First-principles data

Crystal; Space group; Method; Result; experiment
A15 Nb3Ge; -; GGA-PBEsol; a 5.100 Å; a = 5.144 Å (powder, X-ray diffraction)
CdIn3; P63/mmc, #194; GGA-PBEsol; V/N 25 Å^3/atom; -